Compound; Symmetry; Case; measured; Functional; Remark; Result
Cl6 Li2 Pb1; C2; -; -; r²SCAN+rVV10; -; "mass per unit volume 3.42 g/cc; cohesive energy per atom 3.01 eV/atom"
Al3GaAs4 (thickness 1 um, dopant conc. 1E+15 cm-3); -; -; -; diode avalanche simulation with ionisation coefficients from HSE06-matched PBE bands and PBE phonons; -; reverse bias at breakdown 42.9 V
Cu1 Fe1 O5 Sr2; Pmmm; -; -; r²SCAN+U; -; "largest site-resolved magnetic moment 3.59 Bohr magnetons; saturation magnetic polarisation Js 0.45 T; magnitude of the spin polarisation P at the Fermi energy 35 %; energy advantage of parallel spin alignment over the best alternative arrangement 20 meV per magnetic atom"
Ca1 Li1 Pt1 Sb1; F-43m; (210) slab; -; r²SCAN; -; specific surface energy 0.57 J m-2
Mn1 O6 Sb1 Tl1; P312; -; -; r²SCAN+U; -; total magnetic moment per atom 0.00 μB per atom
PbV2O6; C2/m; -; -; r²SCAN+rVV10; -; total magnetic moment per atom 0.00 μB per atom
Li3 O4 Ta1; P2/c; -; Li3 O4 Ta1 (alloy, Fm-3m): band gap = 4.65 eV; r²SCAN; -; calculated VBM–CBM gap 5.13 eV
Cu1 La1 Ni3 Zn1; P2/m; -; -; r²SCAN; -; "mass per unit volume 8.32 g/cc; energy relative to competing phases 4 meV atom⁻¹; cohesive energy per atom 4.16 eV/atom; D(EF) 0.33 per eV per atom"
La1 Ni2 Si2; I4/mmm; (100) slab, no spin; -; r²SCAN; -; WF 3.95 eV
F2 Zn1; P3121; -; "F2 Zn1 (P42/mnm): cohesive energy = 244.8 kcal/mol (experimental atomization energy per formula unit); F2 Zn1 (tetragonal, P42/mnm): density = 4.9 g/cm³"; r²SCAN; -; "mass per unit volume 4.27 g/cc; energy relative to competing phases 165 meV atom⁻¹; cohesive energy per atom 3.50 eV/atom"
Li3AuTe2; Ibam; -; -; r²SCAN; -; total magnetic moment per atom 0.00 μB per atom
F6 Pt1 Tl2; P-3m1; -; -; r²SCAN, with faces that a learned potential relaxed and DFT didn't; -; nanoparticle formation energy ΔEf at a size of 5 nm, using slab models relaxed only with a machine-learned interatomic potential -1.828 eV/atom
NiPo; P63/mmc; (11-20) surface, another cut, no spin; -; r²SCAN+rVV10; -; WF 4.46 eV
GaSb, doped with 10^19.35 cm⁻³ Cd, grown at 690 °C with anion share 0.72 and 10^−2 bar of hydrogen, annealed at 450 °C; -; -; -; VASP (PBEsol); in holes, at the solubility limit; log₁₀ of the upper limit on doping in cm⁻³ 20.41
α-LiAlO2; R-3m; element: Li, temperature: 600, vacancies: 2; -; PET-MAD corrected by r²SCAN, by classical dynamics; an upper limit; "log₁₀ of the lithium self-diffusion coefficient (or its upper limit) from molecular dynamics with a DFT-corrected interatomic potential at 600 K with 2% of Li sites vacant -8.08 cm²/s; log Li-ion conductivity (or upper bound) at 600 K with 2% Li vacancies -3.11 log₁₀ of S/cm"
SiO2: α-quartz with 3 C added, structure 3d9252; -; -; -; our DFT code (PBEsol); -; energy relative to the initial configuration -0.60 eV
As5 Cs1 Pa2 Th2; R-3m; -; -; GGA-PBE; -; ΔEf -1.04 eV/atom
Cl2 Hg1; P-3m1; -; Cl2 Hg1 (Pnma): volume = 27.37 Å³/atom (diffraction); HSE06+D3; -; volume 24.9 Å^3/atom
Bi1 Pd1; P63/mmc; -; Bi1 Pd1 (orthorhombic, Cmc21): band gap = 0 eV (a metal, no gap); r²SCAN; -; calculated VBM–CBM gap 0.00 eV
CoNi3B4; Amm2; -; -; r²SCAN; -; volume 7.8 Å^3/atom
Pt5 Si1 Ta1; P4/mmm; -; -; r²SCAN; -; volume 15.5 Å^3/atom
La1 Mg1 Sb2; P4/nmm; -; -; r²SCAN+rVV10; -; ΔEf -0.92 eV/atom
Cs2 O3 P1; C2/m; -; -; r²SCAN; -; "mass per unit volume 4.09 g/cc; energy relative to competing phases 55 meV atom⁻¹; cohesive energy per atom 4.46 eV/atom"
Hf1 S1 Se1; P2/m; -; -; a learned potential, which relaxed it where DFT didn't; -; "volume of the structure optimised with an ML potential alone 31.11 Å^3/atom; MLFF formation energy at the MLFF-optimized geometry -1.602 eV/atom; energy above the hull after geometry optimization with a machine-learning force field alone 73 meV atom⁻¹"
K2CdP2O7; P-421m; -; -; r²SCAN; -; total magnetic moment per atom 0.00 μB per atom
Ni3P; Pm-3m; -; Ni3P (I-4): formation enthalpy = -220 kJ/mol, or -0.57 eV/atom; GGA-PBE; -; ΔEf -0.25 eV/atom
CaNi4B; P6/mmm; -; volume = 12.68 Å³/atom (diffraction); r²SCAN; -; volume 12.2 Å^3/atom
Hf2Br6Cl; P-1; (001) surface, against: TiO2; -; HSE06, with the vacuum from r²SCAN+rVV10; -; "ionisation potential at the HSE06 level 5.10 eV; HSE06 electron affinity 3.90 eV"
SrAlBS4; P4/nbm; -; -; GGA-PBE; -; volume 21.6 Å^3/atom
O4 S1 Sc4 Se1; P-3m1; -; -; r²SCAN with spin-orbit coupling; -; "r²SCAN spin-splitting energy ΔE at the VBM 0.000 meV; r2SCAN-calculated Rashba SOC parameter α of the VB edge 0.00 eV Å; spin splitting at the bottom of the conduction band with the r2SCAN meta-GGA 0.000 meV; CBM Rashba splitting parameter calculated with r²SCAN 0.00 eV Å; valley splitting energy at the top of the valence band with the r2SCAN meta-GGA 0.000 meV"
ZnAl2O4 spinel; Fd-3m; -; formation enthalpy = -2071 kJ/mol (298 K); GGA-PBEsol; -; ΔEf -2.69 eV/atom
Ca2 Ge4 Mg4 Pr1; Immm; -; -; r²SCAN; -; ΔEf -0.61 eV/atom